Simulation summary

When Ca2ZrMnO6 (space group Fm-3m) is calculated with PET-OMat-S (machine-learned potential) (remark: not the ground state), the volume is 12.3 Å3/atom.
When monoclinic Ta₄NiIr₇ (space group C2/m) (+1% equibiaxial strain in (001)) is calculated with OFR2, the calculated band gap is 0.00 eV.
When unstrained Cu (Fm-3m) is measured, the band gap is 0 eV (a metal, no gap). When Cu (space group Fm-3m) (+0.5% biaxial strain in the (110) plane) is calculated with r2SCAN+D3(BJ), the calculated band gap is 0.00 eV.
When tetragonal AuPd₂In (space group I4/mmm) is calculated with DFT-PBEsol, the frequency of the lowest Γ-point optical mode (negative values denote imaginary frequencies) is 118.8 cm-1, the 300 K lattice-scattering resistivity in the basal plane is 5.435 micro-ohm cm, the phonon resistivity ρph parallel to c at T = 300 K is 2.681 micro-ohm cm, the EPC constant λ is 0.146 and the electron mean free path at 300 K is 30.02 nm.
As measured, unstrained Mg2SiO4 (forsterite) has a refractive index of 1.67 (at 589 nm, single value for birefringent crystal). We ran DFT-r2SCAN on Mg2SiO4 (space group P-3m1) (+2.4% uniaxial strain along [1-100]) and found that its frequency of the lowest Γ-point optical mode (negative values denote imaginary frequencies) is 154.7 cm-1, its ⟨ε∞⟩ is 2.705 and its direction-averaged n(0) is 1.645.
We ran MS1 on trigonal KAu₃S₂ (space group P-3m1) and found that its electron effective mass m* is 0.31 m_e.
When tetragonal MgHgZn₂Se₄ (space group P-4m2) is calculated with r2SCAN50, the calculated band gap is 4.00 eV.
We ran DFT (LDA) on Ba2Zn2SiGe (space group P-6m2) (on the lattice of Ba2Zn2SiSn) and found that its density of electronic states g(E) within roughly 0.2 eV on either side of the Fermi level is 0.268 states/eV per atom.
When tetragonal Hf₃ZrO₈ (space group P-4m2) (-0.75% equibiaxial strain in (100)) is calculated with DFT (LDA), the volume is 10.5 Å3/atom.
We ran DFT-r2SCAN on orthorhombic Ir₂PdCd₃ (space group Cmmm) and found that its volume is 16.6 Å3/atom.
When MgLiCuSnSe4 (space group I-4) is calculated with PBEsol+D3(BJ), the formation energy from the elements is -0.66 eV/atom.
When cubic Cu₃Ni (space group Pm-3m) is calculated with PBEsol+DMFT, the largest screened d-shell local moment in the paramagnetic phase is 0.155 μB, the max. instantaneous d moment is 0.954 μB and the mass enhancement m*/m is 1.300.
When tetragonal CaZnGe (space group P4/nmm) (constrained to the CaZnSn lattice) is calculated with MS2, the density of electronic states g(E) within roughly 0.2 eV on either side of the Fermi level is 0.209 states/eV per atom.
When tetragonal Mg₂PtAg (space group P4/mmm) is calculated with DFT-r2SCAN, the volume is 16.7 Å3/atom.
We ran DFT-HSE06 on tetragonal LaIrSb (space group I4₁md) (remark: doubtful: it includes the strain energy of another functional's geometry) and found that its formation energy from the elements is -1.01 eV/atom.
We ran DFT-r2SCAN on trigonal LiYS₂ (space group P-3m1) and found that its formation energy from the elements is -2.09 eV/atom.